Formula & Space group & System & Theory & Remark & Result & observed \\
\hline
ZrWC$_{2}$ & P$\bar{6}$m2 & - & revPBE & - & density of states within about 0.4 eV of the Fermi level 0.573 states/eV per atom & - \\
MoFeB & P$\bar{6}$2m & - & TPSS & - & density of states within about 0.4 eV of the Fermi level 0.509 states/eV per atom; spin polarisation near the Fermi level 17.31 %; largest spin moment on one atom 1.166 μB & - \\
C15 YAl$_{2}$ & - & neutral Al vacancy, 24-atom cell & DFT-PBEsol & - & density of states within about 0.4 eV of the Fermi level 0.625 states/eV per atom & - \\
Sn$_{2}$S$_{2}$SeTe & P3m1 & As at the S position (site 1 of 2), 25% As & r2SCAN+rVV10 & - & density of states within about 0.4 eV of the Fermi level 0.370 states/eV per atom & - \\
Ta & Im$\bar{3}$m & - & DFT-PBEsol & - & density of states within about 0.4 eV of the Fermi level 1.277 states/eV per atom; Drude plasma energy (mean over directions) 9.056 eV; resistivity times mean free path, ρλ (mean over directions) 4.143 10⁻¹⁶ Ω m² & plasma energy = 7.2 eV (295 K, Drude fit) \\
tetragonal WSi$_{2}$ & - & neutral Si vacancy, 27-atom cell & DFT (LDA) & - & density of states within about 0.4 eV of the Fermi level 0.331 states/eV per atom & - \\
HfSnS2Se2 & P2/m & neutral Se vacancy, under +0.5% of biaxial strain in the (100) plane, 24-atom cell & DFT (LDA) & - & density of states within about 0.4 eV of the Fermi level 0.143 states/eV per atom & - \\
WN & P6$_{3}$/mmc & - & BLYP & - & density of states within about 0.4 eV of the Fermi level 0.350 states/eV per atom & - \\
Heusler LiAg$_{2}$Sn & Fm$\bar{3}$m & - & DFT-PBE & - & density of states within about 0.4 eV of the Fermi level 0.252 states/eV per atom & - \\
La$_{4}$Au$_{2}$CuAgAl$_{12}$ & I4mm & - & DFT-r2SCAN & - & density of states within about 0.4 eV of the Fermi level 0.259 states/eV per atom & - \\
IrPdSi$_{2}$ & Pmn2$_{1}$ & (100) face, 5.3 Å film & DFT-r2SCAN & - & density of states within about 0.4 eV of the Fermi level 0.348 states/eV per atom & - \\
Ta$_{2}$TiC$_{3}$ & Immm & neutral interstitial H, 30-atom cell & vdW-DF & - & density of states within about 0.4 eV of the Fermi level 0.294 states/eV per atom & - \\
MoTi$_2$CN$_2$ & P$\bar{6}$m2 & N-site S (S$_\text{N}$), 1 of 8 replaced & TPSS & - & density of states within about 0.4 eV of the Fermi level 0.550 states/eV per atom & - \\
Hf$_{2}$Al$_{3}$ & Fdd2 & - & DFT-r2SCAN & - & density of states within about 0.4 eV of the Fermi level 0.467 states/eV per atom & - \\
TaWN$_{2}$ & P$\bar{6}$m2 & - & MS2 & - & density of states within about 0.4 eV of the Fermi level 0.386 states/eV per atom & - \\
L12 Au$_{3}$Ag & Pm$\bar{3}$m & neutral Au vacancy, 32-atom cell & DFT-r2SCAN & doubtful & density of states within about 0.4 eV of the Fermi level 0.255 states/eV per atom & - \\